First-principles data

Mn2InSb in P-6m2 / GGA-PBE / magnetic moment 1.1 Bohr magnetons per atom
LaNiSi in I41md, -1% biaxial strain in the (001) plane / DFT-LDA / cell parameter a 4.072 Å / lattice constant c 13.77 Å / density 6.566 g/cm^3 / average nearest-neighbor distance 2.554 Å / smallest first-neighbour distance of nickel 2.323 Å / maximum first-shell bond length around nickel 2.324 Å; vs observed: unstrained LaNiSi (I41md): a = 4.178, c = 14.066 Å (powder XRD)
SnMoSe2Te2 in P-6m2, no. 187 / DFT-LDA / DOS near E_F (about ±0.2 eV) 0.313 states/eV per atom
Nb2AsP in Cc, no. 9, ε_biax = -0.8% in the (001) plane / r²SCAN / strain energy per atom 2.704 meV atom⁻¹ / direction-averaged in-plane stress σ_ip (positive for tension) -3.069 GPa
Pd5PbSn in R3m, no. 160 / GGA-PBE / cell parameter a 4.562 Å / lattice constant c 21.48 Å / density 11.04 g/cm^3 / average nearest-neighbor distance 2.685 Å
ZrTa2W3C6 in Cm, no. 8, uniaxial strain ε = -0.8% along [010] / GGA-PBE / cell volume per atom 11 A^3/atom
BiSb3Se2Te4 in Imm2 / r²SCAN / cell volume per atom 31 A^3/atom
Cr2CoGa in Fm-3m, no. 225 / PET-OMat-S (machine-learned potential) / incompressibility 158 GPa
YReOs2Si2 in Cmmm / PET-OMat-S (machine-learned potential) / E_f -0.4 eV atom⁻¹
SrVAs2 in I4/mmm, no. 139 / GGA-PBEsol / cell volume per atom 21 A^3/atom
SnZn2O3 in C2, no. 5 / SevenNet-l3i5 (machine-learned potential) / E_f -1.2 eV atom⁻¹
vysotskite (PdS) in P42/m, no. 84 / GGA-PBE / C44 25.27 GPa / isotropic Poisson ratio (VRH) 0.369 / aggregate compressional wave velocity V_P 4.897 km s⁻¹ / transverse wave speed c_T in a polycrystalline solid 2.228 km s⁻¹ / elastic Debye temperature θ_D 287.2 K
SrTiNi2Zn in Amm2, no. 38, ε_biax = +2% in the (001) plane / r²SCAN / cell parameter a 3.301 Å / b-axis lattice constant 3.847 Å / lattice constant c 14.76 Å / density 5.640 g/cm^3 / average nearest-neighbor distance 2.484 Å / smallest first-neighbour distance of strontium 3.022 Å
ZnGePAs in R3m, no. 160, ε_biax = +2% in the (0001) plane / DFT-LDA / cell volume per atom 21 A^3/atom
Ge3SiO8 in Cmmm, no. 65, under biaxial strain of +1.5% in the (001) plane, other dimensions fixed / r²SCAN / harmonic mean of the directional hole effective masses 1.336 mₑ / strain energy per atom 6.019 meV atom⁻¹ / direction-averaged in-plane stress σ_ip (positive for tension) 7.482 GPa
diamond-structure Pb in Fd-3m / r²SCAN / cell volume per atom 42 A^3/atom; vs observed: Pb (Fm-3m): volume 30.33 Å³/atom (diffraction)
GeSi3O8 in Cmmm, no. 65 / GGA-PBEsol / harmonic mean of the directional hole effective masses 1.281 mₑ
Zn2CrAs2O9 in P1 / r²SCAN / magnetic moment 0.1 Bohr magnetons per atom
Hf4ZrSe10 in P-3m1, no. 164 / LAK (remark: doubtful: it includes the strain energy of another functional's geometry) / E_f -1.4 eV atom⁻¹
elpasolite Cs2LiYCl6 in Fm-3m, no. 225 / r²SCAN / min. optical phonon freq. at Γ (imag. as negative) 49.70 cm-1 / mean electronic dielectric constant ε_∞ 2.809 / long-wavelength refractive index n_∞ averaged over polarisation directions 1.676 / n_e − n_o 0.000; vs observed: refractive index 1.81 (at 305 nm)
FeNi2O3 in P-3m1, no. 164, ε_biax = +0.8% in the (10-10) plane / GGA-PBEsol (remark: not the ground state) / lattice constant c 7.327 Å / density 6.726 g/cm^3 / average nearest-neighbor distance 2.068 Å / smallest first-neighbour distance of oxygen 2.049 Å / maximum first-shell bond length around oxygen 2.117 Å / relative change in the (10-10) interplanar spacing -1.134 %
KYAg8 in C2/m, no. 12 / GGA-PBE / DOS near E_F (about ±0.2 eV) 0.329 states/eV per atom
ferroelectric orthorhombic HfO2, ε_biax = -0.75% in the (001) plane / GGA-PBE / maximum first-shell bond length around oxygen 2.240 Å / relative change in the (001) interplanar spacing 0.444 %
BaCaTi2O6 in P4/mmm, no. 123 / GGA-PBE / calculated direct gap E_g,dir 2.088 eV
RuPdNi2Ge4 in Pm, no. 6, ε_biax = -2.25% in the (001) plane / GGA-PBE / cell volume per atom 15 A^3/atom
CoCuZn4Hg4 in Cmm2, no. 35, -3.6% uniaxial deformation along [100], cell otherwise fixed / GGA-PBE / average nearest-neighbor distance 2.488 Å / smallest first-neighbour distance of copper 2.415 Å / maximum first-shell bond length around copper 2.752 Å
CoBi2O6 in P1, no. 1 / r²SCAN / highest spin moment of any atom 2.810 Bohr magnetons
B6P in R-3m, no. 166, ε_biax = -2% in the (10-10) plane / GGA-PBEsol / cell volume per atom 8 A^3/atom
rock salt SnSe in Fm-3m, no. 225 / r²SCAN+rVV10 / cell volume per atom 27 A^3/atom; vs observed: volume 27.27 Å³/atom (diffraction)
zinc-blende BeSe in F-43m / r²SCAN / calculated direct gap E_g,dir 5.019 eV; vs observed: smallest direct gap 5.5 eV (zincblende, direct gap at zone centre)
Ge2InGaSe5 in P3m1, no. 156 / r²SCAN (remark: doubtful: it includes the strain energy of another functional's geometry) / E_f -0.4 eV atom⁻¹
Fe6CoPt in P4/mmm, no. 123, under biaxial strain of +1.6% in the (100) plane, other dimensions fixed / EAM (force field) / strain energy per atom 8.437 meV atom⁻¹ / direction-averaged in-plane stress σ_ip (positive for tension) 7.020 GPa